DFT results

When ordered Ta0.75Nb0.25NBr (No. 156) is calculated with LDA, the calculated Eg is 0.00 eV.
We ran HSE06@PBE on In2AlGa5O12 (P1) and found that its calculated Eg is 3.50 eV.
We ran HSE03 on a sheet of SnBiSbTe4 (R3m) (2 layers) and found that its calculated Eg is 0.61 eV.
When carbon (110) (No. 227) (6.3-Å-thick slab passivated with hydrogen) is calculated with PBEsol, the calculated Eg is 2.27 eV. As measured, bulk C (diamond, Fd-3m) has a band gap of 5.5 eV (bulk).
We ran vdW-DF-cx on LaPdGa3 (100) (No. 119) (slab thickness = 8.5 Å) and found that its calculated Eg is 0.00 eV.
We ran HSE06@PBE on a sheet of α-platinum(IV) oxide (No. 164) (5 monolayers) and found that its calculated Eg is 2.85 eV. In experiments on PtO2 (P-3m1), the band gap is 1.8 eV (nanostructure, quoted from Jin et al.).
When a (100) film of CsNa2BO3 (about 9 Å thick, with Se for the outermost O) is calculated with RPBE, the calculated Eg is 1.65 eV.
When Li2HfN2 (No. 164) is calculated with PBE, the calculated Eg is 1.90 eV.
We ran HSE06@PBE on monoclinic hafnia and found that its calculated Eg is 5.87 eV. In experiments on it, the band gap is 5.8 eV (monoclinic).
We ran PBE0 on La2ScAlO6 (I4/m) and found that its calculated Eg is 5.68 eV.
We ran LDA on a sheet of MoSeTe (R3m) (1 layer) and found that its calculated Eg is 1.34 eV.
We ran rev-vdW-DF2 on a sheet of tin(II) telluride (No. 166) (2 monolayers) and found that its calculated Eg is 0.27 eV. Measurements on SnTe (ferroelectric distorted rock salt, 1 unit cell thick, Fm-3m) find a band gap of 1.5 eV (few layers, film, 0.63 nm, (001) face, 4.7 K, scanning tunneling spectroscopy).
We ran HSE06@PBE on SnGeSi4 (010) (No. 44) (6.0-Å-thick slab passivated with hydrogen) and found that its calculated Eg is 1.59 eV.
When zircon thorium germanate is calculated with r2SCANh, the calculated Eg is 5.59 eV.
When a (100) film of zirconium dioxide (about 10 Å thick, with selenium in place of the outermost oxygen) is calculated with PBE, the calculated Eg is 0.69 eV.
When zinc-blende indium(III) antimonide (110) (slab thickness = 6.9 Å) is calculated with PBE, the calculated Eg is 0.41 eV. In the lab, bulk InSb (zincblende, F-43m) shows a band gap of 0.18 eV (298 K).